{"compound": "Ga5P2As3", "space_group": "#119", "system": "biaxial ε_∥ = -0.8%, (001) plane", "method": "LDA", "effective mass of electrons [mₑ]": 0.07}
{"compound": "YAlO3", "space_group": "R32", "method": "PBEsol", "effective mass of electrons [mₑ]": 0.48}
{"compound": "rhombohedral TiBaO3", "space_group": "#160", "system": "[0001] axis strained uniaxially by -1.5%", "method": "PBEsol", "remark": "doubtful", "effective mass of electrons [mₑ]": 0.85, "measured": "unstrained TiBaO3 (P4mm): electron mass 6.5 m_e"}
{"compound": "InAl3Sb4 (indium aluminum antimonide)", "space_group": "#38", "system": "[001] axis strained uniaxially by +1%", "method": "GLLB-SC", "remark": "doubtful", "effective mass of electrons [mₑ]": 0.16}
{"compound": "ZrHfGe2O8", "space_group": "#82", "system": "biaxial ε_∥ = +2.25%, (100) plane", "method": "PBEsol", "effective mass of electrons [mₑ]": 0.77}
{"compound": "MgNb2O6 (magnesium niobium oxide)", "space_group": "#113", "method": "PBE", "remark": "doubtful", "effective mass of electrons [mₑ]": 1.35}
{"compound": "GeSi5N8", "space_group": "#6", "system": "biaxial ε_∥ = +1.5%, (001) plane", "method": "revPBE", "effective mass of electrons [mₑ]": 0.52}
{"compound": "Cs2Ge2Cl3Br3", "space_group": "#8", "system": "+0.75% shear deformation between [001] and [010]", "method": "revPBE", "remark": "doubtful: the gap is so narrow that the bands may be inverted", "effective mass of electrons [mₑ]": 0.11}
{"compound": "ZnSnO2", "space_group": "P4mm", "method": "PBE+D3(BJ)", "remark": "doubtful", "effective mass of electrons [mₑ]": 0.32}
{"compound": "KLi6BiO6 (potassium lithium bismuth oxide)", "space_group": "#166", "system": "[1-100] axis strained uniaxially by +1%", "method": "PBE", "effective mass of electrons [mₑ]": 0.50}
{"compound": "CuAsF4", "space_group": "#166", "method": "r²SCAN", "effective mass of electrons [mₑ]": 1.24}
{"compound": "HgZnS2", "space_group": "Cm", "system": "-3% uniaxial strain along [010]", "method": "LDA", "effective mass of electrons [mₑ]": 0.08}
{"compound": "15R-ZnS", "system": "-3.6% axial strain along [11-20] at fixed cross-section", "method": "PBEsol", "effective mass of electrons [mₑ]": 0.18, "measured": "unstrained ZnS (phase not stated): electron mass 0.28 m_e (at Γ)"}
{"compound": "Al4Te2SeS", "space_group": "#6", "system": "biaxial ε_∥ = +1%, (100) plane", "method": "LDA", "effective mass of electrons [mₑ]": 0.57}
{"compound": "Al4Sb2AsP", "space_group": "#111", "method": "LDA", "effective mass of electrons [mₑ]": 0.12}
{"compound": "Ti2N2O", "space_group": "#36", "system": "-3% axial strain along [001] at fixed cross-section", "method": "PBE", "remark": "doubtful", "effective mass of electrons [mₑ]": 0.96}
{"compound": "ScTaO4", "space_group": "Cmmm", "method": "PBE", "remark": "doubtful", "effective mass of electrons [mₑ]": 0.86}
{"compound": "Zn3InGaO6 (zinc indium gallium oxide)", "space_group": "#160", "system": "(0001) in-plane biaxial strain of +3.6%, no out-of-plane cell relaxation", "method": "PBEsol", "remark": "doubtful: the differences between the cells may be largely numerical noise or rounding", "effective mass of electrons [mₑ]": 0.16, "measured": "unstrained Zn3InGaO6 (R-3m): electron mass 0.2 m_e (Seebeck coefficient against carrier density)"}
{"compound": "Mg2CdZn2O5 (magnesium cadmium zinc oxide)", "space_group": "#160", "system": "[11-20] axis strained uniaxially by -1%", "method": "LDA", "effective mass of electrons [mₑ]": 0.21}
{"compound": "TiMg2SiO6", "space_group": "#146", "method": "RPBE", "effective mass of electrons [mₑ]": 2.09}
{"compound": "Ga5AlN6 (gallium aluminum nitride)", "space_group": "#156", "method": "PBEsol", "effective mass of electrons [mₑ]": 0.20}
{"compound": "Tl3F2Br", "space_group": "#187", "method": "GLLB-SC", "effective mass of electrons [mₑ]": 0.50}
{"compound": "SrIn2P2 (strontium indium phosphide)", "space_group": "#194", "system": "+3% axial strain along [0001] at fixed cross-section", "method": "PBE", "effective mass of electrons [mₑ]": 0.06}
{"compound": "HfZr2S6 (hafnium zirconium sulfide)", "space_group": "#164", "method": "r²SCAN", "effective mass of electrons [mₑ]": 0.68}